| formula | space group | system | method | remark | result | measured |
|---|---|---|---|---|---|---|
| HfTiO4 (hafnium titanium oxide) | I-4m2 | (100)-oriented surface, d_slab = 3.9 Å | PBEsol | - | E_vac − E_VBM 7.25 eV | - |
| HfZrO4 (hafnium zirconium oxide) | Pc | (010)-oriented surface, d_slab = 15.1 Å | PBEsol | - | calculated minimum direct band gap 3.544 eV | - |
| 4H-ZnS | P63mc | indium on the zinc site (site 2 of 2), 6.25% In substitution | HSE06 | doubtful | calculated largest energy gap near the Fermi level 2.353 eV; total magnetic moment per cell 0.500 μ_B; max. atomic spin moment m_s 0.107 μ_B | undoped ZnS (4H, P63mc): band gap = 3.85 eV |
| MgCuSn | F-43m | - | PBEsol | - | cell volume per atom 19.4 Å³/atom | volume = 20.09 Å³/atom (diffraction) |
| Bi2Sb2S3Te2Se | Cm | sheet, 1 layer | revPBE+D3(BJ) | doubtful | E_vac − E_VBM 4.97 eV | - |
| InGa2As3 | Imm2 | (010) surface, 6.2 Å film | PBE | - | electron affinity χ 4.74 eV | - |
| GaAl3N4 (gallium aluminum nitride) | P-42m | neutral gallium monovacancy, 32-atom supercell at -3% equibiaxial strain parallel to (001), pure elements as reservoirs | MACE-MPA-0 (machine-learned potential) | - | formation energy E_f 6.84 eV | - |
| ZrTiN2 (zirconium titanium nitride) | R-3m | (10-10)-oriented surface, d_slab = 4.5 Å | RPBE | - | N(E) within ~0.2 eV of E_F 0.436 states/eV per atom | - |
| CoPtGeSi | Pmn21 | - | PBE | - | N(E) within ~0.2 eV of E_F 0.219 states/eV per atom | - |
| La3Si2 (lanthanum silicide) | P4/mbm | germanium on the silicon site, 1 in every 12 substituted | r2SCAN | - | N(E) within ~0.4 eV of E_F 0.893 states/eV per atom | - |
| Ga2NP | R3m | (11-20) surface, 3.6 Å film | PBE+D3(BJ) | doubtful: it includes the strain energy of another functional's geometry | surface energy σ 0.69 J/m2 | - |
| Sb3GaSe4Te2 | - | ultrathin sheet | r2SCAN+D3(BJ) | doubtful | electron affinity χ 4.59 eV | - |